First-principles data

ThCr2Si2-type LaCo2P2 was studied in PBE, where its V/N equals 16 Å3/atom.

Within PET-MAD-S 1.6 (machine-learned potential), Cu2InAlSe4 [P-3m1] (+2.25% uniaxial strain along [11-20]) is found to have a V/N of 24 Å3/atom.

In experiments on SiO2 (P41212) at ambient pressure, the volume is 14.11 Å³/atom (10 K, diffraction). Within revPBE+D3, α-cristobalite SiO2 (at 4 gigapascals) is found to have a V/N of 11 Å3/atom.

When CsI (Pm-3m) is measured, the volume is 47.62 Å³/atom (diffraction). Within LDA, B2 CsI is found to have a V/N of 42 Å3/atom.